Simulation summary

Calculations on a neutral strontium vacancy (3-fold site) in Sr5Pd2Sn (Fmmm, orthorhombic) (supercell of 32 atoms) with r2SCAN+D3(BJ)-ATM yield a density of states N(E) averaged over approximately E_F ± 0.4 eV of 0.495 states/eV per atom.
Calculations on niobium incorporated on the indium sublattice in B2 PdIn (1 out of 16) with PBEsol yield a substitution energy of 1.31 eV.
With r²SCAN, we obtain for Ba4Si3GeN8 (P-4, tetragonal) (remark: doubtful: the cell and its end members may not have kept one structure) a mixing enthalpy with respect to I-42d BaSiN2 and I-42d BaGeN2 of 12.18 meV per atom.
Calculations on platinum incorporated on the cobalt sublattice in CoSn2 (I4/mcm, tetragonal) (1 out of 8) with r²SCAN yield a density of states N(E) averaged over approximately E_F ± 0.4 eV of 0.463 states/eV per atom.
With r²SCAN, we obtain for the (11-20) surface of CaHg2 (P6/mmm, hexagonal) (4.9 Å thick film) a calculated energy gap of 0.00 eV.
With SOGGA, we obtain for a film, in (0001) orientation, of Pd3Ni (thickness ≈ 9 Å, Pt substituted for the outermost Pd) (remark: doubtful) a density of states N(E) averaged over approximately E_F ± 0.2 eV of 1.937 states/eV per atom.
With HSE12, we obtain for a film, in (001) orientation, of CaIn2Ir4Sn4 (approximately 14 Å thick, indexed in the unit cell of the ordered structure) a work function φ of 4.83 eV.
Calculations on MgSnN2 (Pna21, orthorhombic) with MS1 (remark: doubtful: it includes the strain energy of another functional's geometry) yield a formation energy from the elements of -0.38 eV atom⁻¹.
With PBEsol, we obtain for the (010) surface of PtSeTe (C2/m) (6.0 Å film) an average nearest-neighbor distance of 2.506 angstrom, a separation of the film's two opposite outermost atomic planes of 3.834 angstrom and a shortest interatomic distance of 2.406 angstrom.
With r²SCAN, we obtain for Cr2Hf2C3 (P-1, triclinic) a density of states N(E) averaged over approximately E_F ± 0.4 eV of 0.538 states/eV per atom.
With GW (G0W0@HSE06), we obtain for sulfur incorporated on the oxygen sublattice in CaSnO3 (R-3, rhombohedral) (1 out of 24) a calculated max. energy gap near E_F of 5.180 eV and a calculated highest occupied to lowest unoccupied eigenvalue gap of 5.180 eV. When undoped CaSnO3 (R-3) is measured, the band gap is 4.4 eV (powder, optical absorption).
With r²SCAN, we obtain for Ni2GaGe2 (Pmmn, orthorhombic) a formation energy from the elements of -0.18 eV atom⁻¹.
Calculations on a neutral lithium-on-titanium antisite defect in 3R-LiTiS2 (supercell of 52 atoms) with PBEsol yield a density of states N(E) averaged over approximately E_F ± 0.4 eV of 0.420 states/eV per atom.
With HSE06, we obtain for Hg substituting for Ga in Ti6Ga2N (P4/mmm) (1 in 8) a substitution energy of 0.50 eV.
With HSE06, we obtain for Tl2MnSnCl6 (R-3, rhombohedral) (remark: not the ground state) a calculated energy gap of 2.83 eV.
With r2SCAN+D3(BJ), we obtain for In2Ga2S3Se (R3m, rhombohedral) a cell parameter a of 3.774 angstrom and a c-axis length of 48.15 angstrom.
With HSEsol+SOC, we obtain for the (110) surface of NbRh2Al3 (P4/mmm, tetragonal) (4.2 Å thick film) a density of states N(E) averaged over approximately E_F ± 0.2 eV of 0.361 states/eV per atom.
Calculations on a neutral germanium-on-niobium antisite defect in NbPtGe (P-6m2, hexagonal) (supercell of 36 atoms) with HISS yield a density of states N(E) averaged over approximately E_F ± 0.4 eV of 0.434 states/eV per atom.
Calculations on mercury incorporated on the indium sublattice in ZnIn2 (Fm-3m, cubic) (1 out of 16) with PBEsol yield a substitution energy of -0.06 eV.
With TASK, we obtain for a sheet of Bi2Sb2S3Te3 (P2/m) (2 layers) an electron affinity (EA) of 4.34 eV.
Calculations on a neutral N vacancy (site 1 of 5) in Ga3Al3N5P (Pm) (24-atom cell, from the pure elements) with r²SCAN yield a formation energy E_f of 4.56 eV.
With r²SCAN, we obtain for the (10-10) surface of Sc3Pt2Sn3 (P-62m, hexagonal) (12.8 Å thick film) a density of states N(E) averaged over approximately E_F ± 0.2 eV of 0.479 states/eV per atom.
Calculations on the (010) surface of InSbTe4 (C2/m) (6.5 Å film) with HSE06 (remark: doubtful: this k-mesh is coarse for a metal) yield an ionization energy of 5.17 eV.
Calculations on VPd6Au2 (C2/m, monoclinic) with HSE06 (remark: doubtful: it includes the strain energy of another functional's geometry) yield a formation energy from the elements of -0.27 eV atom⁻¹.